When intermetallic FePd$_2$Ni in P2/m, #10 is calculated with DFT-LDA, the volume is 12.6 Å³/atom.
When intermetallic Fe$_3$Ni in Cmmm, #65 is calculated with MACE-MPA-0 (machine-learned potential), the volume is 11.8 Å³/atom.
We ran SevenNet-l3i5+D3(BJ) (machine-learned potential) on COSe in R3m, #160 (+1.5% equibiaxial strain in (10-10)) and found that its volume is 26.9 Å³/atom.
We ran hybrid DFT (HSE06) on rubidium thallium silver telluride (RbTlAg$_2$Te$_2$) in P-3m1, #164 (ordering with P-3m1 symmetry, 25% of pairs unlike) and found that its volume is 33.0 Å³/atom.
When intermetallic RhSn$_2$ in I4/mcm, #140 (+2% equibiaxial strain in (110)) is calculated with DFT (PBEsol), the volume is 19.9 Å³/atom. In the lab, unstrained RhSn2 (I4/mcm) shows a volume of 19.37 Å³/atom (diffraction).
We ran DFT (PBEsol) on intermetallic PdPt$_3$In$_4$ in Im-3m, #229 (+0.75% strain applied along the [110] axis) and found that its volume is 17.4 Å³/atom.
When GeSi$_5$ in R32, #155 is calculated with DFT (r2SCAN), the volume is 20.5 Å³/atom.
We ran rVV10 on C$_2$H$_3$P in Cmc2$_1$, #36 (remark: doubtful: two programs disagree under rVV10) and found that its volume is 13.0 Å³/atom.
We ran DFT (r2SCAN) on magnesium titanium tin oxide (Mg$_4$TiSnO$_8$) in P-1, #2 and found that its volume is 12.1 Å³/atom.
We ran MACE-MPA-0 (machine-learned potential) on NaCrO$_2$ (sodium chromium oxide) in C2/m, #12 and found that its volume is 10.9 Å³/atom.
We ran DFT (PBEsol) on aluminum lutetium tantalum oxide (AlLu$_2$TaO$_7$) in Cmcm, #63 and found that its volume is 12.0 Å³/atom.
We ran PET-MAD-S 1.6 (machine-learned potential) on BaCaMg4Sb4 in Cmme and found that its volume is 29.4 Å³/atom.
When lead cadmium telluride (Pb$_4$CdTe$_5$) in C2/m, #12 (under 6 GPa pressure) is calculated with GFN1-xTB (tight binding), the volume is 28.0 Å³/atom.
When Sb$_4$Ta$_2$O$_{11}$ in P-1, #2 is calculated with SevenNet-l3i5 (machine-learned potential), the volume is 15.2 Å³/atom.
We ran rev-vdW-DF2 on hafnium titanium sulfide (Hf$_2$TiS$_6$) in R-3, #148 (under 2 GPa pressure) and found that its volume is 19.9 Å³/atom.
When Sc$_4$Sb$_2$PTe in P4/mmm, #123 is calculated with DFT (r2SCAN), the volume is 23.8 Å³/atom.
We ran DFT (PBEsol) on In$_2$Ga$_3$As$_2$Sb$_3$ in Imm2, #44 and found that its volume is 28.4 Å³/atom.
We ran SevenNet-0+D3(BJ) (machine-learned potential) on CO$_2$ (carbon dioxide) in Pbcn, #60 (under 2 GPa pressure) and found that its volume is 12.9 Å³/atom. Experiment gives CO2 (Pa-3) at ambient pressure a volume of 14.82 Å³/atom (150 K, diffraction).
We ran r²SCAN+rVV10 on titanium iron telluride (Ti$_3$FeTe$_6$) in R-3, #148 and found that its volume is 23.2 Å³/atom.
We ran DFT-LDA on MoO$_3$ (molybdic oxide) in Cmcm, #63 and found that its volume is 11.9 Å³/atom. As measured, MoO3 (Pnma) has a volume of 12.69 Å³/atom (diffraction).
When intermetallic PtCu$_3$Al$_6$ in P3m1, #156 (+2.4% equibiaxial strain in (0001)) is calculated with EAM (force field), the volume is 16.4 Å³/atom.
When radium strontium palladium oxide (RaSr$_2$PdO$_5$) in Immm, #71 (-0.8% strain applied along the [010] axis) is calculated with DFT (PBEsol), the volume is 15.2 Å³/atom.
We ran PET-OMat-S (machine-learned potential) on intermetallic Hf$_6$TiMnPd$_4$ in I4mm, #107 (remark: not the ground state) and found that its volume is 18.3 Å³/atom.
We ran DFT (PBEsol) on intermetallic Hf$_3$Zr$_2$Co$_2$ in C2/m, #12 and found that its volume is 18.3 Å³/atom.
When TaAs$_2$ (tantalum diarsenide) in C2/m, #12 (-2% equibiaxial strain in (001)) is calculated with DFT (r2SCAN), the volume is 17.6 Å³/atom.
We ran PET-MAD-S 1.6 (machine-learned potential) on intermetallic RuPtAl$_2$ in Fmm2, #42 and found that its volume is 13.7 Å³/atom.
We ran DFT (r2SCAN) on hcp palladium in P6$_3$/mmc, #194 and found that its volume is 15.1 Å³/atom. As measured, Pd (Fm-3m) has a volume of 14.71 Å³/atom (diffraction).
When MoSSe in Cm, #8 is calculated with r²SCAN+D3(BJ), the volume is 19.2 Å³/atom.
We ran PET-OMat-S (machine-learned potential) on yttrium copper germanide (Y$_3$Cu$_4$Ge$_4$) in Immm, #71 (-1.5% strain applied along the [001] axis) and found that its volume is 17.6 Å³/atom.
We ran DFT (r2SCAN) on Zr$_4$NO in I4$_1$md, #109 and found that its volume is 16.1 Å³/atom.
When K$_2$SBr$_3$Cl$_3$ in Fmm2, #42 is calculated with SevenNet-0 (machine-learned potential) (remark: doubtful: it relaxed to a cell whose proportions differ from the given one's by over 8%), the volume is 30.2 Å³/atom.
When C$_{18}$H$_{12}$N$_6$NiS$_4$ in P-1, #2 is calculated with r²SCAN+rVV10, the volume is 12.2 Å³/atom. When it is measured, the volume is 12.39 Å³/atom (15 K, diffraction).